First-principles data

Crystal & Space group & Case & expt. & Theory & Remark & Result \\
\hline
MgTiIrAl & F-43m & - & - & HSE06 & - & calculated lowest direct bandgap 1.845 eV \\
trigonal Ga5AlN6 & P31m & - & - & HSE06 & - & calculated lowest direct bandgap 3.592 eV \\
orthorhombic Al3BP3As & Pmm2 & - & - & r²SCAN & - & calculated lowest direct bandgap 1.095 eV \\
chalcopyrite copper gallium telluride & - & ε_[110] = +3%, uniaxial & unstrained CuGaTe2 (chalcopyrite, I-42d): band gap = 1.2 eV (300 K) & MGGAC & - & calculated lowest direct bandgap 1.379 eV \\
GeSiC2 & P-6m2 & +1% uniaxial strain along [11-20], other dimensions held & - & M11 & - & calculated lowest direct bandgap 6.661 eV \\
trigonal BaInSb & P3m1 & - & - & HSE06 & - & calculated lowest direct bandgap 0.840 eV; orientationally averaged effective hole mass (harmonic average) 0.211 m0 \\
trigonal CdHg2ZnS4 & P3m1 & with the lattice vectors of MgHg2ZnS4 & - & vdW-DF-cx & doubtful: the gap is so narrow that the bands may be crossed or inverted & calculated lowest direct bandgap 0.132 eV \\
rhombohedral As2SSe2 & R-3m & - & - & DD-RSH-CAM & - & calculated lowest direct bandgap 0.741 eV \\
rhombohedral phosphorus (P) & R-3m & pressurized to 2 GPa & P (orthorhombic black phosphorus (A17), Cmce) at ambient pressure: band gap = 0.35 eV & r2SCAN+D3(BJ) & - & calculated lowest direct bandgap 2.325 eV \\
rhombohedral Mg5SSeTe3 & R3m & ε_[0001] = -0.8%, uniaxial & - & GW (G0W0@PBEsol) & - & calculated lowest direct bandgap 2.854 eV \\
orthorhombic dipotassium ditelluride (KTe) & Pbam & under biaxial strain of -0.8% in the (001) plane & - & r2SCAN+D3(BJ) & - & calculated lowest direct bandgap 1.201 eV \\
BaSe2S & P-421m & -3% uniaxial strain along [100] & - & HISS & - & calculated lowest direct bandgap 2.299 eV \\
tetragonal lanthanum fluoride sulfide (LaSF) & P4/nmm & - & band gap = 2.71 eV (powder, diffuse reflectance) & HSE06 & - & calculated lowest direct bandgap 2.419 eV \\
rhombohedral Pb4CdS5 & R-3m & - & - & GGA-PBEsol & - & calculated lowest direct bandgap 0.423 eV \\
tetragonal magnesium boron nitride (Mg3BN3) & P4/mmm & P4/mmm starting geometry & - & DD-RSH-CAM & - & calculated lowest direct bandgap 2.103 eV \\
rhombohedral MgHg4S4Se & R3m & under biaxial strain of -1.6% in the (0001) plane & - & r2SCAN+D3(BJ) & - & calculated lowest direct bandgap 0.235 eV \\
monoclinic Ag2CdSnSTe3 & Cm & ε_[010] = -1%, uniaxial & - & evGW0@r2SCAN & - & calculated lowest direct bandgap 0.510 eV \\
tetragonal CHN & - & - & - & LDA & - & calculated lowest direct bandgap 6.075 eV \\
monoclinic Ba3SrAg4Se6 & Cm & under biaxial strain of -1.5% in the (100) plane & - & HSE06 & - & calculated lowest direct bandgap 1.975 eV; energy relative to the unstrained structure 3.208 meV/atom; mean biaxial stress (tension positive) -1.264 GPa \\
Sr3STe2 & P-3m1 & - & - & M08-HX & - & calculated lowest direct bandgap 5.132 eV \\
tetragonal scheelite bismuth orthovanadate & I41/a & - & - & evGW0@r2SCAN & - & calculated lowest direct bandgap 3.858 eV \\
trigonal Ti2CN4 & P-3m1 & with the lattice vectors of Hf2CN4 & - & r²SCAN & - & calculated lowest direct bandgap 1.555 eV \\
orthorhombic ZnHOF & Pmn21 & - & - & GW (G0W0@r2SCAN) & - & calculated lowest direct bandgap 5.875 eV \\
cubic Sr2LuPO6 & Fm-3m & C2/m starting geometry & - & DD-RSH-CAM & - & calculated lowest direct bandgap 8.333 eV \\
monoclinic MgPbSn2Te4 & P2/m & under biaxial strain of +4.5% in the (001) plane & - & HSE06 & - & calculated lowest direct bandgap 0.660 eV; energy relative to the unstrained structure 24.59 meV/atom; mean biaxial stress (tension positive) 2.699 GPa \\
Cs2TlInI4 & P2/m & - & - & DD-r2SCANH & - & calculated lowest direct bandgap 4.410 eV \\
zinc blende strontia & - & - & SrO (NaCl type, Fm-3m): smallest direct gap = 5.79 eV (single crystal, 2 K, direct gap at X point) & DD-r2SCANH & - & calculated lowest direct bandgap 6.195 eV \\
tetragonal BaCaO2 & P4/mmm & - & - & WC & - & calculated lowest direct bandgap 2.003 eV \\
monoclinic HfTiS3Se & Cm & - & - & r2SCAN+D3(BJ) & - & calculated lowest direct bandgap 0.410 eV \\
rhombohedral AlBN2 & R3m & pressurized to 6 GPa & - & HSE06 & - & calculated lowest direct bandgap 5.479 eV \\
ZnPb3S3Se & R3m & - & - & BEEF-vdW & - & calculated lowest direct bandgap 0.869 eV \\
Bi2WO6 & Aea2 & -2.25% uniaxial strain along [010], other dimensions held & - & evGW0@r2SCAN & - & calculated lowest direct bandgap 3.609 eV \\